Within r2SCAN+rVV10, Bi2 Ge1 S4 (R3m) is found to have a calculated band gap of 0.35 eV. Mg(OH)F (Pnma) was studied in r²SCAN, where its energy separation to the next conduction band at the CBM equals 2.08 eV, its minimum VB1–VB2 splitting over states near the VBM equals 0.00 eV, its hole effective mass in the lightest direction equals 0.86 m₀, its splitting between the spin-up and spin-down valence band maxima equals 0.00 eV and its VB1–VB2 splitting at the VBM equals 0.01 eV. B1 O3 Y1 (R$\bar{3}$c) was studied in HSE06, where its formation enthalpy equals -3.24 eV per atom. B1 Ca3 N3 (P4/mmm) was studied in r²SCAN, where its calculated density equals 2.82 g cm⁻³, its decomposition energy (negative if stable) equals -53 meV/atom and its cohesive energy equals 5.10 eV per atom. Ba3 O8 Ti3 (C2/m) was studied in r²SCAN, where its ⟨ε$_{2}$^inter⟩ (λ = 800–2500 nm) equals 4.3, its ⟨σ$_{abs}$⟩/V over the 700–1350 nm band for a small sphere in H₂O equals 9.7 μm² per μm³ and its ⟨σ$_{abs}$⟩/V over the 400–700 nm band for a small sphere in H₂O equals 6.7 μm² per μm³. ordered Mg$_{0.4}$Cd$_{0.6}$Se (Cmc2$_{1}$) was studied in G₀W₀@r2SCAN, before the exciton, where its calculated G₀W₀ quasiparticle gap (excitonic effects neglected) equals 2.72 eV. Within isotropic Eliashberg theory in r2SCAN, Hf$_{2}$PbC MAX phase is found to have a r2SCAN-based critical temperature within the isotropic Migdal–Eliashberg formalism of 0.4 K. Within r²SCAN, As2 Gd1 Th1 (R$\bar{3}$m) is found to have a formation enthalpy of -1.69 eV per atom. Ag1 N2 P1 (I$\bar{4}$2d) was studied in r²SCAN, where its magnetization M equals 0.00 μ_B/atom. Within r²SCAN, the Bi1 Lu1 O6 Sr2(11$\bar{1}$) surface (P2$_{1}$/c) is found to have a surface energy σ of 1.19 J m⁻². La3 Mo2 O10 (P1) was studied in r2SCAN+U, where its phonon mean free path at 50% cumulative lattice thermal conductivity at 300 K (BTE, r2SCAN+U) equals 18.6 nm and its relative weight of four-phonon processes in the scattering of heat-conducting phonons at 300 K (r2SCAN+U Boltzmann transport) equals 5.1 %. Within AMSET without the carriers' screening of phonons (r2SCAN's bands fitted to HSE06's, with spin-orbit coupling), Ge1 S1 Se1 (I2$_{1}$2$_{1}$2$_{1}$) (temperature: 900, bands: hse06, carriers: holes, doping: 19) is found to have a μ$_{h}$ (AMSET, 900 K) of 2 cm2/V·s, an AMSET hole mobility along the second-best axis at 900 K of 2 cm2/V·s, a relative contribution of polar optical phonons to hole scattering in the pure crystal at 900 K of 90 %, a Fröhlich scattering rate for holes in the pristine material at 900 K of 450.7 per ps, a μ$_{p}$ from AMSET at 900 K and 10¹⁹ holes/cm³ of 1 cm2/V·s and a σ (p = 10¹⁹ cm⁻³, 900 K, AMSET) of 2 S/cm. Within r²SCAN, As2 O9 S2 (P2$_{1}$/c) is found to have a formation enthalpy of -1.26 eV per atom. Cu2 Se4 Si1 Sr1 (I222) was studied in HSE06, where its calculated smallest direct gap equals 1.45 eV, its calculated density equals 4.88 g cm⁻³ and its decomposition energy (negative if stable) equals 36 meV/atom. Within r²SCAN, the Ca1 Pd1 Zn1(100) surface (Pnma) is found to have a surface energy σ of 1.04 J m⁻². Within PBEsol, Al1 In1 Te3 (Cc) (carriers: electrons, per-atom: 0.05) is found to have a superconducting T$_{c}$ for n-type doping of 0.05 electrons/atom of 7.7 K, a T$_{c}$ (anisotropic, 0.05 e⁻/atom doping) of 7.7 K, an EPC constant λ for n-type doping of 0.05 electrons/atom of 1.61 and a logarithmic average phonon frequency ω$_{log}$ at a doping of 0.05 electrons per atom of 4.9 meV. Mg1 O3 Zn2 (Cmc2$_{1}$) was studied in r²SCAN, where its aa component of the lattice thermal conductivity tensor at 300 K (BTE with r2SCAN force constants) equals 23.73 W/(m K), its b-axis lattice thermal conductivity at 300 K from the Boltzmann transport equation with r2SCAN equals 24.68 W/(m K), its c-axis phonon thermal conductivity κ$_{ph}$ at T = 300 K (Boltzmann transport equation, r²SCAN meta-GGA) equals 29.59 W/(m K), its cutoff MFP giving half of the total lattice thermal conductivity at 300 K by the BTE with the r2SCAN meta-GGA equals 127.7 nm, its r2SCAN-BTE orientationally averaged lattice thermal conductivity at 300 K in the isotopically pure limit equals 27.64 W/(m K) and its relative weight of four-phonon processes in the scattering of heat-conducting phonons at 300 K (r2SCAN Boltzmann transport) equals 7.1 %. Within r2SCAN+U, Mo4 O11 (Pmc2$_{1}$) is found to have a formation enthalpy of -1.93 eV per atom. In the lab, Mo4 O11 (phase not stated) shows a formation enthalpy of -1.9411 eV/atom (298 K). Zr5Sb3S (P63/mcm) was studied in PBEsol, where its calculated density equals 7.75 g cm⁻³, its decomposition energy (negative if stable) equals -24 meV/atom and its density of states at the Fermi level equals 0.51 per eV per atom. Rh5 Ru4 (R$\bar{3}$m) (spin-orbit: if heavy) was studied in isotropic Eliashberg theory in r2SCAN, where its isotropic Migdal–Eliashberg critical temperature equals 0.9 K. corundum-type Mg$_{4}$Nb$_{2}$O$_{9}$ was studied in r²SCAN, where its modulus of elasticity in shear equals 80 GPa and its Young's modulus E equals 206 GPa. Within r2SCAN+rVV10, the Al2 Te6 Zn3(10$\bar{1}$7) surface (R3) is found to have a surface energy σ of 0.54 J m⁻². Within r²SCAN, the B1 P1 Si2(110) surface (P$\bar{4}$m2) is found to have a surface energy σ of 1.71 J m⁻². Ni7Ge (Fm-3m) was studied in PBEsol, where its magnetization M equals 0.32 μ_B/atom. Within r2SCAN+rVV10, the (001) surface of Cu2CdGeTeSe3 (Cm) is found to have a surface energy σ of 0.44 J m⁻². Within PBEsol, Reuss's bound at 300 K, Al16 Ru7 Zr6 (Fm$\bar{3}$m) is found to have a PBEsol-calculated K$_{Reuss}$ at 300 K of 149.2 GPa. Within HSE06, Mg2 N3 Nb1 (P2$_{1}$/c) is found to have a formation enthalpy of -1.09 eV per atom. Within r2SCAN, from the optical spectrum, Ge10 Li8 Pr7 (Cmmm) is found to have a plasma frequency of the conduction electrons of 1.94 eV. C2 Ho1 Ni1 (Amm2) was studied in r²SCAN, where its volume equals 11.9 Å³/atom. Experiment gives C2 Ho1 Ni1 (Amm2) a volume of 11.90 Å³/atom (diffraction). Within r²SCAN, Sr3PrMn2O8 (Amm2) is found to have a calculated density of 5.82 g cm⁻³, a decomposition energy (negative if stable) of -14 meV/atom and a density of states at the Fermi level of 0.06 per eV per atom. PbMn2O6 (P-31m) was studied in HSE06, where its phonon mean free path at 50% cumulative lattice thermal conductivity at 300 K (BTE, HSE06) equals 101.4 nm and its relative contribution of four-phonon processes to the scattering of heat-carrying modes at 300 K, from the Boltzmann transport equation with HSE06 equals 3.0 %. Co1 O6 Sb2 (P4$_{2}$/mnm) was studied in r2SCAN+U, where its formation enthalpy equals -1.64 eV per atom.